compound & space group & system & method & remark & computed VBM–CBM gap [eV] & experiment \\
\hline
orthorhombic CoPTe(100) surface & Pmn21 & 5.4 Å slab & r2SCAN & - & 0.0 & - \\
Rh & - & (001)-oriented film, approximately 9 Å thick, with Pt on the outermost Rh sites & PBEsol & - & 0.0 & - \\
BaCoF6 & R-3m & (11-20) surface, 7.3 Å film & r2SCAN & doubtful & 1.1 & - \\
BaAuNiSn2 & P4/nmm & (100) surface, 9.4 Å film & LDA & - & 0.0 & - \\
hexagonal Au3Cu2Zn3(10-10) surface & P-62m & 12.1 Å slab & HSE06 & - & 0.0 & - \\
monoclinic Na3Tl2Br5(100) surface & C2/m & 12.6 Å slab & r2SCAN & - & 3.7 & - \\
cubic MgIr2In(110) surface & Fm-3m & 8.9 Å slab & optB88-vdW & - & 0.0 & - \\
hexagonal BaZn & P63/mmc & - & HISS & - & 0.0 & - \\
Fe6In2SnPb3 & Imm2 & - & PBEsol+DMFT & not the ground state & 0.0 & - \\
cubic U3ReO12 & Im-3m & - & HSE06 & doubtful & 0.0 & - \\
cubic MgZrCo2 & Fm-3m & - & LDA & - & 0.0 & - \\
rhombohedral ordered Cd0.6Hg0.4Se(11-20) surface & R3m & 6.5 Å slab & HSEsol & - & 1.8 & - \\
MoSi2-type OsAl2 & - & - & sX-LDA & - & 0.3 & - \\
TiCo3 & - & (0001)-oriented film, approximately 8 Å thick, with Ta on the outermost Ti sites & WC & - & 0.0 & - \\
Ta5Ti3Si8 & Cm & - & LAK & - & 0.0 & - \\
monoclinic ordered LiTe0.5S1.5 & P21/c & - & sX-LDA & doubtful: the result may owe much to the strain of another method's geometry & 1.0 & band gap = 1.95 eV (powder, diffuse reflectance) \\
Co2ZnSi & - & (110)-oriented film, ~11 Å thick, indexed on the ordered crystal's axes & HSE06 & - & 0.0 & - \\
monoclinic Ta2S5 & C2/c & - & mBJ & - & 0.9 & - \\
PtPdZn4 & - & (100)-oriented film, ≈8-Å-thick layer with the outermost Zn substituted by Mg, indices in the ordered crystal's lattice basis & PBEsol & - & 0.0 & - \\
TiPd2 & - & (001)-oriented film, film thickness ~9 Å & HSE06 & - & 0.0 & - \\
orthorhombic NpI3 & Cmcm & free-standing 2D crystal, N = 2 layers & HSE06+D3(BJ) & - & 2.6 & - \\
hexagonal Y3NiGa3Si2(10-10) surface & P-62m & 17.6 Å slab & r2SCAN & - & 0.0 & - \\
monoclinic Mg3CdZnS3Se2 & Cm & - & HSE06 & - & 3.1 & - \\
Pt2PdTe6 & P-31m & (11-20) surface, 10.5 Å film & HSE06 & - & 0.0 & - \\
V2Ru & P-3m1 & - & r2SCAN+D3(BJ)-ATM+SOC & - & 0.0 & - \\
tetragonal PtCu6 & I4/mmm & - & HISS & - & 0.0 & - \\
triclinic Sn2HgBi2(001) surface & P-1 & 17.2 Å slab & HSE12 & - & 0.0 & - \\
orthorhombic Rb2VCl3F(100) surface & Immm & 10.5 Å slab & BEEF-vdW & not the ground state & 0.4 & - \\
hexagonal ScMnGe(10-10) surface & P-62m & 16.9 Å slab & r2SCAN & - & 0.0 & - \\
Cu3CoSe4 & P-43m & - & PBEsol & - & 0.0 & - \\
orthorhombic OsTe2(010) surface & Pnnm & 6.4 Å slab & HSEsol & - & 0.5 & - \\
orthorhombic Fe5AgPt3Ni & Pmm2 & - & HISS & - & 0.0 & - \\